At the HISS+SOC level, orthorhombic In<sub>2</sub>Ga<sub>2</sub>P<sub>3</sub>Sb in Cmm2 shows a calculated band gap of 0.94 eV.

At the r2SCAN+SOC level, orthorhombic W<sub>2</sub>CuRh in Pmm2 shows a calculated band gap of 0.00 eV.

At the DFT-HSE06 level, K2CoF2Br2 in C2/m (remark: doubtful: two programs disagree under PBEsol) shows a calculated band gap of 4.71 eV.

According to evGW0@r2SCAN, LiNbO3-type lithium tantalate (ε<sub>biax</sub> = +0.8% in the (10-10) plane) has a calculated band gap of 5.85 eV. Experiment gives unstrained LiTaO3 (R3c) a band gap of 4.7 eV.

At the optB88-vdW level, tetragonal TaNbPd in P4/nmm shows a calculated band gap of 0.00 eV.

According to DFT (LDA), rhombohedral Zn<sub>2</sub>AlBiO<sub>6</sub> in R3 (ε<sub>biax</sub> = -1% in the (11-20) plane) has a calculated band gap of 0.88 eV.

According to DFT (LDA), trigonal Zr<sub>2</sub>N<sub>2</sub>S in P-3m1 (uniaxial [0001] strain of -2.4%) has a calculated band gap of 0.55 eV. When Zr2N2S (P63/mmc) is measured, the optical gap is 2.9 eV (film, nanostructure, 99 nm, ellipsometry).

According to DD-RSH-CAM+SOC, monoclinic GaClBrI in P2<sub>1</sub>/m has a calculated band gap of 5.74 eV.

At the sX-LDA level, tetragonal SrPtZn in P4/nmm shows a calculated band gap of 0.00 eV.

At the DFT-PBEsol level, tetragonal Sc<sub>2</sub>TiRh<sub>3</sub> in P4/mmm shows a calculated band gap of 0.00 eV.

According to HSE06+D3(BJ), Na2ThBrCl5 in Cm has a calculated band gap of 6.09 eV.

At the BLYP level, In5P2N2Sb in Cm shows a calculated band gap of 0.00 eV.

At the DFT-HSE06 level, orthorhombic BaAgO<sub>2</sub> in Cmmm (lattice parameters set to SrAgO<sub>2</sub> values) shows a calculated band gap of 0.00 eV.

According to B3PW91, GaAl2As3 in Imm2 (at 4 GPa) has a calculated band gap of 2.43 eV.

At the B1WC level, rhombohedral BaBi<sub>2</sub>B<sub>2</sub>O<sub>7</sub> in R32 shows a calculated band gap of 3.53 eV.

At the WC level, trigonal W<sub>2</sub>TiCuAl<sub>8</sub> in P312 shows a calculated band gap of 0.00 eV.

At the HISS+SOC level, orthorhombic Rb<sub>2</sub>TlI<sub>3</sub> in Immm (ε<sub>biax</sub> = -0.75% in the (001) plane) shows a calculated band gap of 3.76 eV.

According to LDA+U, Cs3CuF6 in P-1 (at 4 GPa) has a calculated band gap of 1.45 eV.

According to DFT-HSE06, rhombohedral Hg<sub>3</sub>Zn<sub>4</sub>Se<sub>7</sub> in R3 has a calculated band gap of 1.13 eV.

According to DD-r2SCANH, orthorhombic Cs<sub>2</sub>ZrSe<sub>3</sub> in Cmcm has a calculated band gap of 3.08 eV.

At the r2SCANh level, cubic Ba<sub>4</sub>Zr<sub>3</sub>PbO<sub>12</sub> in Im-3m (uniaxial ε_[111] = +1.6%, ε<sub>⊥</sub> = 0) shows a calculated band gap of 3.57 eV.

According to DFT-HSE06, triclinic Ag<sub>2</sub>ZnSiSeS<sub>3</sub> in P1 has a calculated band gap of 2.59 eV.

At the DFT (LDA) level, rhombohedral cobalt aluminide in R-3m shows a calculated band gap of 0.00 eV. Measurements on CoAl (Pm-3m) find a band gap of 0 eV (metallic, no gap).

According to GW (G0W0@r2SCAN), CuIrS2 in P21/m has a calculated band gap of 1.59 eV.

According to N12-SX, zincblende aluminum antimonide (ε<sub>biax</sub> = +0.8% in the (110) plane) has a calculated band gap of 1.79 eV. As measured, unstrained AlSb (sphalerite, F-43m) has a band gap of 1.58 eV (300 K, indirect).

At the DFT-HSE06 level, monoclinic Cu<sub>2</sub>CdPbSTe<sub>3</sub> in Cm (lattice parameters set to Cu<sub>2</sub>CdGeSTe<sub>3</sub> values) (remark: doubtful) shows a calculated band gap of 0.38 eV.

At the v2-sregTM level, hexagonal Zr<sub>2</sub>N<sub>2</sub>Se in P6<sub>3</sub>/mmc (ε<sub>biax</sub> = -1% in the (0001) plane) shows a calculated band gap of 0.51 eV.

According to GW (G0W0@HSE06), orthorhombic thallium(I) orthovanadate in Imm2 (uniaxial [100] strain of +1.5%) (remark: doubtful: the step to a band edge, which was taken from another method's bands, may not hold here) has a calculated band gap of 3.75 eV.

According to DFT-HSE06, NiAu2Zn in P4mm has a calculated band gap of 0.00 eV.

At the DFT-HSE06 level, cubic La<sub>3</sub>Sn in Pm-3m shows a calculated band gap of 0.00 eV.

According to r2SCAN+SOC, tetragonal Ti<sub>4</sub>Ag in I4/mmm has a calculated band gap of 0.00 eV.

At the PBEsol+SOC level, MgSm₂Y intermetallic in No. 99 shows a calculated band gap of 0.00 eV.